DFT results

According to r²SCAN, SrEuCu2S2F2 in P4mm, #99 has a quadrupole coupling size (Eu) of 4.61 MHz, a highest NQR line (Eu) of 1.38 MHz, a field gradient Vzz (Cu) of 0.31 ×10²¹ V/m², a field gradient's asymmetry (Cu) of 0.51, a quadrupole coupling size (Cu) of 1.66 MHz and a highest NQR line (Cu) of 0.866 MHz.

At the r2SCAN+rVV10 level, OsBr2Cl2 in Cmmm, #65 shows an electron density of states mass of 2.8 m_e, an effective density of conduction states at 300 K of 1.2e+20 per cm³, a distance to the next conduction band of its spin of 0.09 eV, a hole mass of 1.4 m_e, a hole density of states mass of 4.0 m_e and an effective density of valence states at 300 K of 2e+20 per cm³.

According to r²SCAN, La2Fe17C2 in C2/m has a resistivity times mean free path along worst axis of 35.4 ×10⁻¹⁶ Ω m² and a spin polarisation of current of 48 %.

At the r2SCAN+rVV10 level, BaSnS2 in Pm, #6 shows an elastic constant (C11) of 63.5 GPa, an elastic constant (C12) of 37.4 GPa, an elastic constant (C13) of 22.5 GPa, an elastic constant (C22) of 72.7 GPa, an elastic constant (C23) of 30.7 GPa and an elastic constant (C33) of 79.1 GPa.

According to r²SCAN, V3Au in Cmmm, #65 has a formation energy of -0.01 eV per atom.

At the r2SCAN shifted to the HSE06 gap level, CsSr2PaO5 in Immm, #71 shows an onset of direct absorption at 1 per μm of 5.51 eV, a calculated onset above band gap of 0.34 eV, an onset of direct absorption at 10 per μm of 5.90 eV, a direct absorption at 589 nm of 0.00 per μm and an efficiency of an ideal solar cell 0.5 μm thick by direct absorption of 0.0 %.

At the r2SCAN+rVV10 level, La5SbTe4 in I4/mmm, #139 shows a shear modulus of 27.7 GPa, a Young's modulus of 72.1 GPa, a Poisson ratio of 0.30, a density of 6.49 g/cm³, a hydrostatic bulk modulus of 60.2 GPa and a universal anisotropy index of 3.9.

At the r2SCAN+rVV10 shifted to the HSE06 gap level, InGeF5 in C2/m shows a refractive index at 589 nm (at 23° from a) of 1.64, a refractive index at 589 nm (along b) of 1.68 and a refractive index at 589 nm (at 58° from c) of 1.69.

According to r²SCAN, ScZr2Au in P4mm, #99 has a states at Fermi level with spin-orbit coupling of 0.74 per eV per atom.

At the r²SCAN level, LaNi4CuGa2 in R-3m shows a reflectance (450 nm) of 52 %, a reflectance (550 nm) of 62 %, a reflectance (633 nm) of 63 % and a reflectance (650 nm) of 63 %.

At the r²SCAN level, LiCePO in P4/nmm, #129 shows an electrons per atom (filled shells, O 2p) of 4.6 and a band centre from the valence band top (filled shells, O 2p) of -4.48 eV.

At the r2SCAN+rVV10 level, K2Ag2ThS4 in C2/m shows a hole mass (along b) of 0.44 m_e, a hole mass (at 2° from a) of 3.4 m_e and a hole mass (at 2° from the normal to the ab plane) of 16 m_e.

At the r²SCAN level, HoPaN2Se in I4mm shows a nearest neighbours (Pa–N) of 2.17 Å, a nearest neighbours (Ho–N) of 2.27 Å and a nearest neighbours (Ho–Se) of 3.34 Å.

At the r2SCAN+U level, Y5Mo2O12 in C2/m, #12 shows a field gradient Vzz (Mo) of 8.12 ×10²¹ V/m², a field gradient's asymmetry (Mo) of 0.29, a quadrupole coupling size (Mo) of 4.32 MHz and a highest NQR line (Mo) of 1.28 MHz.

According to r²SCAN, Sr5AuIn4 in P4/mmm, #123 has a volume of 32.2 Å³ per atom.

At the r2SCAN+rVV10 level, BiScS2 in P1 shows a shear modulus of 18.1 GPa, a Young's modulus of 48.0 GPa, a Poisson ratio of 0.33, a density of 5.26 g/cm³, a hydrostatic bulk modulus of 45.8 GPa and a universal anisotropy index of 5.8.

At the r²SCAN level, Y2AlSi2 in Immm shows a unscreened plasma energy of free electrons of 4.06 eV, a least unscreened plasma energy over polarisations of 3.11 eV, a lowest plasmon of 15.19 eV, a sunlight absorbed by an opaque piece of 48 %, a daylight through a 10 nm film of 23 % and a width of hyperbolic range of 0.00 eV.

According to r2SCAN+U+rVV10, Rb2KCrI6 in R-3 has a sizes of spin moments (with spin-orbit coupling, Cr) of 3.20 μB and a net spin moment (with spin-orbit coupling) of 3.03 μB per formula unit.

At the r²SCAN level, ZrNiZn2 in Pmmn, #59 shows a formation energy of -0.35 eV per atom.

At the r²SCAN level, Sc3Pt4In in R-3m, #166 (remark: metallic, and in good metals electrons carry most of the heat) shows a bulk over shear modulus of 4.29, a longitudinal sound speed of 3.98 km/s, a transverse sound speed of 1.68 km/s, a mean sound speed of 1.90 km/s, a Debye temperature of 217 K and a minimum lattice thermal conductivity of 0.60 W/(m K).

At the r²SCAN level, Pd2PtZn in P4/mmm, #123 shows a plasma frequency of 6.25 eV, a rms Fermi velocity of 6.90 ×10⁵ m/s, a resistivity times mean free path of 9.41 ×10⁻¹⁶ Ω m², a lowest plasma frequency of 5.04 eV, a highest plasma frequency of 6.77 eV and a resistivity times mean free path along best axis of 8.13 ×10⁻¹⁶ Ω m².

According to r²SCAN, Ni2BiTe in Pbcm, #57 has a unscreened plasma energy of free electrons of 4.42 eV, a least unscreened plasma energy over polarisations of 4.09 eV, a lowest plasmon of 17.26 eV, a plasmonic quality −ε1/ε2 at 633 nm of 0.69, a sunlight absorbed by an opaque piece of 32 % and a daylight through a 10 nm film of 33 %.

At the r²SCAN level, HgHfF6 in R-3, #148 shows a r2SCAN gap without the coupling of 4.22 eV.

According to r²SCAN, LuCoGa5 in P4/mmm has an electrons per atom (filled shells, Ga 4s) of 1.0, a band centre from the Fermi level (filled shells, Ga 4s) of -6.79 eV, an electrons per atom (filled shells, Ga 4p) of 2.0 and a band centre from the Fermi level (filled shells, Ga 4p) of -3.93 eV.

At the r2SCAN+U level, LiFeMoO4Cl in P21/m, #11 shows a field gradient Vzz (Li) of 0.099 ×10²¹ V/m², a field gradient's asymmetry (Li) of 0.77, a quadrupole coupling size (Li) of 0.096 MHz, a highest NQR line (Li) of 0.052 MHz, a field gradient Vzz (Fe) of 14.8 ×10²¹ V/m² and a field gradient's asymmetry (Fe) of 0.35.

At the r²SCAN level, Ca2Ag6In in P-3m1, #164 shows a daylight through a 10 nm film of 36 %, a width of hyperbolic range of 0.00 eV and a mean interband ε2 from 800 to 2500 nm of 52.

According to r2SCAN+rVV10, indium(III) selenide in P-3m1, #164 has a bulk modulus of 35 GPa. As measured, In2Se3 (beta' (monoclinic, layered), C2/m) has a bulk modulus of 41.7 GPa (powder, synchrotron XRD in diamond anvil cell).

At the r²SCAN level, LiAg2CuCl6 in P1, #1 shows a magnetisation of 0.00 T and a spin polarisation at Fermi level of -3 %.

According to r²SCAN, KEuIrH6 in F-43m has a gap slope with pressure of -55.1 meV/GPa, a calculated gap slope with log volume of 2.13 eV, a calculated least direct gap slope with log volume of 2.13 eV, a log moment slope with log volume of 0.02 and a hydrostatic bulk modulus of 38.8 GPa.

At the r²SCAN level, TiAu4In in Pmmm, #47 shows a formation energy of -0.28 eV per atom.

According to r2SCAN+rVV10 shifted to the HSE06 gap, C12H8O4N2 in P-1, #2 has a refractive index at 589 nm (at 28° from a) of 1.53, a refractive index at 589 nm (at 43° from b) of 1.97 and a refractive index at 589 nm (at 26° from c) of 2.40.

At the r²SCAN level, Sc5Ag4Au in P4/mmm, #123 shows a resistivity times mean free path along worst axis of 12.9 ×10⁻¹⁶ Ω m².